Sn2VTaS6TeSe in P3m1, (0001) biaxial strain, ε∥ = +2.4%, ε⊥ = 0
functional: r²SCAN
remark: doubtful: it includes the strain energy of another functional's geometry
energy relative to the unstrained structure: 19.91 meV per atom

V3NbO8 in C2/m
functional: PBE
theoretical energy band gap: 0.0 eV

Cd2ZnTe3 in I-4m2
functional: r²SCAN
remark: without LO-TO splitting
highest Γ-point phonon frequency: 173 cm^-1

BaSrZr2O6 in P4/mmm, at 12 GPa
functional: LDA
electron effective mass m*: 0.45 m0

Zr4GeSb7 in Pm, (001) plane strained biaxially by -0.8%
functional: r²SCAN
density of states N(E) averaged over approximately EF ± 0.4 eV: 0.260 states/eV per atom
energy relative to the unstrained structure: 1.909 meV per atom
average in-plane stress (tensile positive): -1.620 GPa

Ga2AlN3 in P3m1
functional: PET-MAD-S 1.6 (machine-learned potential)
volume per atom: 11 Å3/atom

Ga3Ni5 in Cmmm, ε = +3% along [100], all other strain components zero
functional: PET-OMat-S (machine-learned potential)
energy relative to the unstrained structure: 6.679 meV per atom
axial stress under uniaxial loading (tensile positive): 5.868 GPa

vacancy-ordered double perovskite rubidium hexabromoplatinate(IV), constrained to the K2PtBr6 lattice
functional: PBE
remark: doubtful
static k value: 7

anatase-type zirconium(IV) oxide in I4_1/amd
functional: HSE06@PBE
theoretical smallest direct gap: 6.125 eV
lab value: ZrO2 (monoclinic, P21/c): smallest direct gap 5.3 eV (electron energy loss spectroscopy)

indium monoarsenide (InAs) in Cmcm
functional: PBE+D3
theoretical energy band gap: 0.0 eV
lab value: InAs (sphalerite, F-43m): band gap 0.36 eV (at Γ)

BST 50/50 (BaSrTi2O6) in I4mm
functional: PBEsol
volume per atom: 12 Å3/atom

Ti2NF2Br in Pmmm
functional: PBEsol
a-axis length: 3.105 Å
cell length b: 3.893 Å
c-axis lattice parameter: 6.977 Å
density: 4.482 g/cm3
avg. NN distance rNN: 2.093 Å

ZnCdSSe in P3m1, constrained to the MgZnSSe lattice
functional: HSE06@PBE
theoretical smallest direct gap: 1.976 eV
lab value: Cd0.5Zn0.5S0.5Se0.5 (wurtzite, P63mc): band gap 2.43 eV (film, 300 K, optical transmission)

Al3FeCo2Ni2 in I4mm, +1.6% uniaxial strain along [100]
functional: PBE
density of states N(E) averaged over approximately EF ± 0.2 eV: 0.503 states/eV per atom
spin polarisation near the Fermi level: -13.11 %
highest spin magnetic moment among all atomic sites: 2.776 μB

cobalt thiophosphate (CoPS3) in C2/m
functional: rev-vdW-DF2
mean distance between the cobalt site and the 6 closest atoms: 2.295 Å

In2NSb in P3m1
functional: PBEsol
E_f: 0.2 eV per atom

Tl3SbTe3 in R3m, +6.75% [0001]/[11-20] shear strain
functional: PBEsol
energy relative to the unstrained structure: 4.462 meV per atom
τ: 0.618 GPa

ZnK4P2 in R-3m, (0001) biaxial strain, ε∥ = +1%, ε⊥ = 0
functional: PBE
energy relative to the unstrained structure: 1.119 meV per atom
average in-plane stress (tensile positive): 0.495 GPa

Mn2SSe in P4mm
functional: rVV10
a-axis length: 3.974 Å
c-axis lattice parameter: 5.296 Å
density: 4.387 g/cm3
avg. NN distance rNN: 2.391 Å
d_min(Se–first shell): 2.490 Å
maximum distance from Se to its first-shell neighbors: 2.490 Å

NiPtAs in P4/nmm
functional: PET-OMat-S (machine-learned potential)
remark: without LO-TO splitting
highest Γ-point phonon frequency: 246 cm^-1

Zn3MgO4 in Cm, (001) biaxial strain, ε∥ = +4.5%, ε⊥ = 0
functional: PBE
direction-averaged hole mass mh (harmonic mean): 0.564 m0
energy relative to the unstrained structure: 39.05 meV per atom
average in-plane stress (tensile positive): 10.52 GPa

lithium gallium ditelluride (LiGaTe2) in R3m, constrained to the LiInTe2 lattice
functional: PBE
bulk elastic modulus: 13 GPa

LiSi2N3 in Cmc2_1, +1.12% [100]/[001] shear strain
functional: LDA
remark: without LO-TO splitting
highest Γ-point phonon frequency: 1071 cm^-1

SnZrS4, 2D sheet, ε_biax = +1% in plane
functional: r²SCAN
ionization energy: 6.9 eV

Bi3Au in P4/mmm, at p = 3 GPa
functional: WC
density of states N(E) averaged over approximately EF ± 0.2 eV: 0.449 states/eV per atom
average Fermi velocity: 11.32 10⁵ m/s

Nb2MoHf2N5 in I4mm
functional: r²SCAN
theoretical energy band gap: 0.0 eV

LaScO3 in P3m1
functional: MACE-MPA-0 (machine-learned potential)
remark: without LO-TO splitting
highest Γ-point phonon frequency: 560 cm^-1

Cu2ZnSnS4 in I-42m
functional: SCAN
remark: doubtful: it includes the strain energy of another functional's geometry
E_f: -0.6 eV per atom
lab value: Cu2ZnSnS4 (I-4): formation enthalpy -468 kJ/mol (at 298 K, by reaction calorimetry from simple sulphides)

Tl2Ag2AsCl in Pmn2_1, uniaxial strain ε = +2% along [001]
functional: PBE
maximum distance from Ag to its first-shell neighbors: 2.727 Å
average transverse strain: -1.174 %

CrHfCN in R3m
functional: vdW-DF-cx
magnetization M: 0.6 μB per atom

LaYAl2O6 in I-42m
functional: HSE06@PBE
theoretical energy band gap: 5.4 eV

Al2CuNi in Cmmm
functional: SevenNet-l3i5 (machine-learned potential)
E_f: -0.3 eV per atom